Simulation summary

When trigonal Eu1 Mn2 P2 (P-3m1, #164) (on the lattice of EuMn2As2) is calculated with vdW-DF-cx+U, the net magnetic moment is 2.3 μB/atom.
In the lab, unstrained GaCo2Fe (Fm-3m) shows a saturation moment per atom of 1.3 μB (low temperature compared to Tc, SQUID magnetometry). We ran hybrid DFT (HSE06) on Heusler GaCo$_2$Fe (+1.6% biaxial strain parallel to (001)) and found that its net magnetic moment is 1.5 μB/atom.
We ran MS0 on TiAuCl6 (P-1) and found that its net magnetic moment is 0.1 μB/atom.
In experiments on unstrained YCo4Ga (alloy, P6/mmm), the saturation moment per atom is 0.7167 μB (4 K, magnetisation to 9 T). We ran DFT (r2SCAN) on YCo4Ga (F-43m) (-3% uniaxial strain along [001], other dimensions held) and found that its net magnetic moment is 1.0 μB/atom.
When TaCrSrBaO$_6$ (F-43m, no. 216) is calculated with PBEsol+U (remark: not the ground state), the net magnetic moment is 0.3 μB/atom.
We ran HSEsol on ThCr2Si2-type Ir$_2$GdSi$_2$ (+1% biaxial strain parallel to (001)) and found that its net magnetic moment is 0.0 μB/atom.
We ran DFT-PBEsol on RuScK$_2$O$_6$ (Amm2, no. 38) (in the unit cell of K$_2$TiRuO$_6$) and found that its net magnetic moment is 0.0 μB/atom.
When CoC2N2S2 (C2/m) (at 1 GPa) is calculated with rVV10, the net magnetic moment is 0.1 μB/atom.
When FeCrF$_6$ (R-3, no. 148) is calculated with mTASK (remark: not the ground state), the net magnetic moment is 1.0 μB/atom.
When CrRh2Sn (I4/mmm) (+2% uniaxial strain along [110]) is calculated with DFT (LDA), the net magnetic moment is 0.0 μB/atom.
We ran DFT (LDA) on Pt$_2$MnSc (I4/mmm, no. 139) (in the unit cell of TiMnPt$_2$) and found that its net magnetic moment is 1.0 μB/atom.
When ZnIrBa$_2$O$_6$ (Fm-3m, no. 225) (-2% biaxial strain parallel to (001)) is calculated with DFT-PBEsol (remark: not the ground state), the net magnetic moment is 0.3 μB/atom.
We ran DFT-PBEsol on Al$_3$CuFe$_2$ (P4/mmm, no. 123) (-0.75% uniaxial strain parallel to [110]) and found that its net magnetic moment is 0.1 μB/atom.
When CrWHf$_4$ (P4/mmm, no. 123) is calculated with DFT (r2SCAN), the net magnetic moment is 0.4 μB/atom.
When Zn$_3$V (Fmmm, no. 69) is calculated with hybrid DFT (HSE06), the net magnetic moment is 0.6 μB/atom.
When VRh (Pm-3m) is calculated with DFT (LDA), the net magnetic moment is 0.7 μB/atom.
When GdInO3 (R-3c) is calculated with hybrid DFT (HSE06), the net magnetic moment is 1.4 μB/atom.
When NiYSb (P6$_3$/mmc, no. 194) (in the unit cell of YNiAs) is calculated with DFT-PBEsol, the net magnetic moment is 0.0 μB/atom.
When Mn$_2$Hg$_2$CdO$_5$ (R3m, no. 160) (in the unit cell of CdHg$_2$Zn$_2$O$_5$) is calculated with hybrid DFT (HSE06), the net magnetic moment is 1.0 μB/atom.
We ran OFR2 on K2PtCl6-type RuK$_2$Br$_6$ and found that its net magnetic moment is 0.2 μB/atom.
When GaFe$_3$ (Immm, no. 71) (+2% uniaxial strain parallel to [010]) is calculated with DFT (LDA), the net magnetic moment is 1.3 μB/atom.
When NiAs-type chromium(II) selenide (P6$_3$/mmc, no. 194) is calculated with DFT (LDA) (remark: not the ground state), the net magnetic moment is 1.3 μB/atom.
We ran DFT-PBEsol on Ni$_3$Rh$_2$ (I4/mmm, no. 139) (remark: doubtful: two programs disagree under PBEsol) and found that its net magnetic moment is 0.3 μB/atom.
We ran DFT (LDA) on ReTiSSe$_3$ (P3m1, no. 156) and found that its net magnetic moment is 0.1 μB/atom.
We ran DFT-PBEsol on FeScO$_3$ (Amm2, no. 38) (remark: not the ground state) and found that its net magnetic moment is 0.8 μB/atom.
When Ag2FeSiS4 (Fmm2) is calculated with hybrid DFT (HSE06), the net magnetic moment is 0.0 μB/atom.
In the lab, ErAl2 (Fd-3m) shows a saturation moment per atom of 2.35 μB. We ran DFT-PBEsol on erbium dialuminide (ErAl$_2$) (P6/mmm, no. 191) and found that its net magnetic moment is 0.8 μB/atom.
When MnMo$_3$ (Cmmm, no. 65) is calculated with HSE03, the net magnetic moment is 0.9 μB/atom.
We ran r2SCAN+rVV10 on MnPdLaGe$_2$ (I-4m2, no. 119) and found that its net magnetic moment is 0.8 μB/atom.
We ran PBEsol+SOC on TiY$_2$LaO (P4/mmm, no. 123) (in the unit cell of LaY$_2$ZrO) and found that its net magnetic moment is 0.2 μB/atom.
When Co$_3$TaS$_4$ (P-43m, no. 215) is calculated with DFT (r2SCAN) (remark: not the ground state), the net magnetic moment is 0.8 μB/atom.
When Co$_3$V$_2$ (I4/mmm, no. 139) (at p = 8 GPa) is calculated with r2SCAN+rVV10, the net magnetic moment is 0.4 μB/atom.